With PBEsol+DMFT at 600 K with a fixed double counting, we obtain for TiTa5C6 (C2/m) a magnetic ions' share of the states at the poorer edge of the gap by DMFT, taken as 0 if there is no gap or a wide band sets it of 0.00 %.
Calculations on V₁₂Al₃C₈ (P6₃/mcm) with r2SCAN yield a magnetic moment of 0.00 μB/atom.
Calculations on HfMnAl (Imma) with r2SCAN yield a formation energy of -0.39 eV/atom.
With PBEsol, we obtain for the HfZrC (101) surface (Imma) a surface energy of 2.41 J/m2.
With r2SCAN, we obtain for SrAuP (P63/mmc) a density of 7.54 g/cm³, an energy above competing phases of -105 meV/atom, a cohesive energy of 3.91 eV/atom and a states at Fermi level of 0.04 per eV per atom.
With HSE06, we obtain for Pb₃V₂O₈ (R-3m) a calculated least direct gap of 4.34 eV.
With r²SCAN+rVV10, we obtain for suolunite (Ca₂Si₂O₅(OH)₂·H₂O) a bulk modulus of 70 GPa.
Calculations on the Bi₄SnTe₇ (10-13) surface (P-3m1) with r²SCAN+rVV10 yield a surface energy of 0.44 J/m2.
With r2SCAN, we obtain for HfCoGe (Pnma) (no spin) a bulk modulus of 178 GPa.
Calculations on MgGeAs₂ (I-42d) with AFQMC on cohesion (with the RPA's size correction) yield a cohesive energy by AFQMC of 3.22 eV per atom and a share of the cohesive energy that comes from correlation of 50 %.
With r2SCAN, we obtain for Mn₂Fe₃Al₄ (P-3m1) a formation energy of -0.23 eV/atom.
Calculations on the Ho₂Th (051) surface (Immm) with r2SCAN yield a surface energy of 1.10 J/m2.
Calculations on Cs3PrSb2O6 (P-3m1) with HSE06 (remark: 4f levels left out) yield a calculated band gap of 3.94 eV.
With r²SCAN+rVV10, we obtain for BaIn₂Te₂S₂ (Cccm) a density of 4.88 g/cm³, an energy above competing phases of 46 meV/atom and a cohesive energy of 3.77 eV/atom.
Calculations on the Zr₅Sn₃ (0001) surface (P6₃/mcm) with r2SCAN yield a surface energy of 1.58 J/m2.
With r²SCAN+rVV10, we obtain for 1T-CrS₂ a magnetic moment of 0.71 μB/atom.
With r2SCAN, we obtain for Pr₃Pd₂Ge₃ (Cmcm) (remark: 4f levels left out) a calculated band gap of 0.00 eV.
Calculations on Ti2B3 (Cmcm) with r2SCAN yield a formation energy of -1.03 eV/atom.
With r2SCAN, we obtain for Al₂GeO₅ (Cmcm) a magnetic moment of 0.00 μB/atom.
With HSE06, we obtain for pyrochlore-type La₂Zr₂O₇ a calculated least direct gap of 5.60 eV and a calculated band gap with spin-orbit coupling of 5.58 eV.
Calculations on MgI₂·2H₂O (C2/m) with HSE06 yield a calculated band gap of 4.92 eV.
With the RPA on a second structure type (on r²SCAN's orbitals), we obtain for RbHgSb (P6₃/mmc) a relative energy of the half-Heusler form by the RPA of 266 meV per atom and an absolute RPA energy difference from the half-Heusler form of 266 meV per atom.
With the RPA on formation and cohesion (on r²SCAN's orbitals), we obtain for Gd2S3-type Sc₂O₃ a formation energy by the RPA of -3.72 eV per atom and a cohesive energy by the RPA of 6.77 eV per atom. In experiments on Sc2O3 (Ia-3), the cohesive energy is 7.03 eV per atom (with the zero-point motion left in, extrapolated to 0 K, from enthalpies of formation and atomisation). In experiments on Sc2O3 (cubic, Ia-3), the formation enthalpy is -1909 kJ/mol.
Calculations on CaSb₄Te₇ (P-3m1) with diffusion Monte Carlo on cohesion (with LDA's fixed nodes) yield a cohesive energy by diffusion Monte Carlo of 2.85 eV per atom.
Calculations on W₂N₃ (Cm) with r2SCAN yield a centre of the filled W d states of -4.98 eV.
Calculations on the (110) surface of Fe5Ga3Ge2 (Cmcm) with r2SCAN yield a surface energy of 1.51 J/m2.
With derived from DFT (r²SCAN), we obtain for AcGaO₃ (Pm-3m) a band gap of the r2SCAN run from which G0W0 starts of 3.92 eV.
Calculations on the Ca₂In (201) surface (Pnma) with r2SCAN yield a surface energy of 0.69 J/m2.
With r2SCAN, we obtain for NiAs-type PtBi (P63/mmc) a formation energy of -0.28 eV/atom.
Calculations on the calcite-type ScBO₃ (10-17) surface with r2SCAN yield a surface energy of 1.21 J/m2.
With DD-RSH-CAM with spin-orbit coupling, we obtain for MgAl₂GeN₄ (I-42m) a calculated excess of the least direct gap over the band gap by DD-RSH-CAM of 0.00 eV.
With r2SCAN, we obtain for NaCl-type ZrS a volume of 17.8 Å³/atom. Experiment gives ZrS (P4/nmm) a volume of 19.88 Å³/atom (diffraction).